Simulation summary

Within r²SCAN, AgSnSb (F-43m) is found to have a density of 7.338 g/cm³, a mean distance to the nearest neighbour of 2.947 Å, a lattice constant a of 6.806 Å and a mean distance from the Ag site to its 8 nearest neighbours of 2.947 Å.

Within PBEsol, IrGe (C2/m) is found to have a density of 13.84 g/cm³, a mean distance to the nearest neighbour of 2.499 Å, a lattice constant a of 12.38 Å, a lattice constant b of 3.810 Å, a lattice constant c of 5.440 Å and a β of the conventional cell of 97.95 °.

Within r²SCAN, NbRh2 (I4/mmm) is found to have a density of 10.97 g/cm³, a mean distance to the nearest neighbour of 2.754 Å, a lattice constant a of 2.798 Å, a lattice constant c of 11.55 Å and a mean distance from the Nb site to its 12 nearest neighbours of 2.768 Å.

Within r²SCAN, Mn2Au4Zn3 (C2/m) is found to have a density of 12.70 g/cm³, a mean distance to the nearest neighbour of 2.673 Å, a lattice constant a of 8.443 Å, a lattice constant b of 4.146 Å, a lattice constant c of 8.368 Å and a β of the conventional cell of 102.5 °.

MoPtCo (P21/m) was studied in PBEsol, where its density equals 14.50 g/cm³, its mean distance to the nearest neighbour equals 2.566 Å, its lattice constant a equals 4.579 Å, its lattice constant b equals 4.274 Å, its lattice constant c equals 4.670 Å and its β of the conventional cell equals 118.7 °.

WSnS3Se (Pm) was studied in r2SCAN+rVV10, where its density equals 5.928 g/cm³, its mean distance to the nearest neighbour equals 2.432 Å, its lattice constant a equals 5.783 Å, its lattice constant b equals 3.504 Å, its lattice constant c equals 6.606 Å and its β of the conventional cell equals 91.59 °.

Within r²SCAN, Co4AgAl5 (P4/mmm) is found to have a density of 6.503 g/cm³, a mean distance to the nearest neighbour of 2.476 Å, a lattice constant a of 2.813 Å, a lattice constant c of 15.44 Å and a mean distance from the Ag site to its 12 nearest neighbours of 2.834 Å.

MgO (Fm-3m) was studied in rev-vdW-DF2, where its density equals 3.558 g/cm³ and its lattice constant a equals 4.222 Å. Experiment gives it a density of 3.58 g/cm³ (magnesia) and a = 4.213 Å (face-centred cubic).

Within PBEsol, Hf2Fe2In (P4/mbm) is found to have a density of 11.70 g/cm³, a mean distance to the nearest neighbour of 2.534 Å, a lattice constant a of 7.071 Å, a lattice constant c of 3.313 Å and a mean distance from the Hf site to its 6 nearest neighbours of 2.677 Å.

Li9NSe3 (Pm-3m) was studied in HSE06, where its density equals 2.842 g/cm³, its mean distance to the nearest neighbour equals 2.260 Å, its lattice constant a equals 5.679 Å and its mean distance from the Se site to its 10 nearest neighbours equals 2.656 Å.

Sc2AlInTe6 (Cm) was studied in rev-vdW-DF2, where its density equals 5.463 g/cm³, its mean distance to the nearest neighbour equals 2.821 Å, its lattice constant b equals 4.083 Å, its lattice constant c equals 7.392 Å and its mean distance from the Te site to its first shell of neighbours equals 2.941 Å.

Within PBEsol, CaMg6Lu (P-6m2) is found to have a density of 3.016 g/cm³, a mean distance to the nearest neighbour of 3.207 Å, a lattice constant a of 6.651 Å, a lattice constant c of 5.187 Å and a mean distance from the Lu site to its 12 nearest neighbours of 3.280 Å.

Au3Cu3P2S8 (P1) was studied in HSE06, where its density equals 5.635 g/cm³, its mean distance to the nearest neighbour equals 2.152 Å, its lattice constant a equals 6.176 Å, its lattice constant b equals 6.358 Å, its lattice constant c equals 8.267 Å and its mean distance from the Au site to its 4 nearest neighbours equals 2.633 Å.

Within r²SCAN, Sr2Tl2Se5 (Ima2) is found to have a density of 5.779 g/cm³, a mean distance to the nearest neighbour of 2.774 Å, a lattice constant a of 19.06 Å, a lattice constant b of 7.893 Å, a lattice constant c of 7.480 Å and a mean distance from the Tl site to its first shell of neighbours of 2.759 Å.

Within r²SCAN, BaTa2Sb2O11 (Cm) is found to have a density of 5.757 g/cm³, a mean distance to the nearest neighbour of 1.927 Å, a lattice constant a of 9.605 Å, a lattice constant b of 5.720 Å, a lattice constant c of 10.10 Å and a β of the conventional cell of 107.2 °.

Within HSE06, Mg2SnS4 (I-42m) is found to have a density of 2.750 g/cm³, a mean distance to the nearest neighbour of 2.410 Å, a lattice constant a of 5.825 Å, a lattice constant c of 10.52 Å and a mean distance from the S site to its 3 nearest neighbours of 2.435 Å. When Mg2SnS4 (orthorhombic, Pnma) is measured, the density is 3.237 g/cm³ (single crystal, calculated from X-ray cell).

Within PBEsol, FePdNi (Cmcm) is found to have a density of 10.02 g/cm³, a mean distance to the nearest neighbour of 2.501 Å, a lattice constant a of 3.697 Å, a lattice constant b of 10.61 Å, a lattice constant c of 3.734 Å and a shortest distance from Pd to another atom of 2.598 Å.

Within r²SCAN, CsPH (C2/m) is found to have a density of 3.301 g/cm³, a mean distance to the nearest neighbour of 1.973 Å, a lattice constant a of 11.67 Å, a lattice constant b of 5.561 Å, a lattice constant c of 5.113 Å and a β of the conventional cell of 90.92 °.

VAl2 (I4/mmm) was studied in r²SCAN (remark: not the ground state), where its density equals 3.969 g/cm³, its mean distance to the nearest neighbour equals 2.631 Å, its lattice constant a equals 3.061 Å, its lattice constant c equals 9.371 Å and its mean distance from the Al site to its 10 nearest neighbours equals 2.757 Å.

Within r2SCAN+D3(BJ), PtNb2S6 (C2/m) is found to have a density of 5.431 g/cm³, a mean distance to the nearest neighbour of 2.416 Å, a lattice constant a of 12.78 Å, a lattice constant b of 3.435 Å, a lattice constant c of 8.280 Å and a β of the conventional cell of 105.3 °.

Within r2SCAN+D3(BJ), demicheleite-(I) (BiSI) is found to have a density of 6.551 g/cm³, a mean distance to the nearest neighbour of 2.799 Å, a lattice constant a of 8.601 Å, a lattice constant b of 4.173 Å, a lattice constant c of 10.39 Å and a mean distance from the I site to its 2 nearest neighbours of 3.208 Å. In the lab, BiSI (Pnma) shows a density of 6.87 g/cm³ (298 K, X-ray) and a = 8.516, b = 4.176, c = 10.264 Å (powder, 300 K, synchrotron XRD, on the paper's own axes).

Within r²SCAN, SrGaTaS5 (C2/c) is found to have a density of 4.415 g/cm³, a mean distance to the nearest neighbour of 2.384 Å, a lattice constant a of 8.258 Å, a lattice constant b of 10.93 Å, a lattice constant c of 9.056 Å and a β of the conventional cell of 113.4 °.

Within r²SCAN, Cr3Sn (Pm-3n) is found to have a density of 8.501 g/cm³, a mean distance to the nearest neighbour of 2.446 Å, a lattice constant a of 4.752 Å and a mean distance from the Sn site to its 12 nearest neighbours of 2.657 Å.

IrSeF (P3m1) was studied in HSE06+D3, where its density equals 9.422 g/cm³, its mean distance to the nearest neighbour equals 2.317 Å, its lattice constant a equals 3.462 Å, its lattice constant c equals 4.926 Å and its mean distance from the Se site to its 3 nearest neighbours equals 2.358 Å.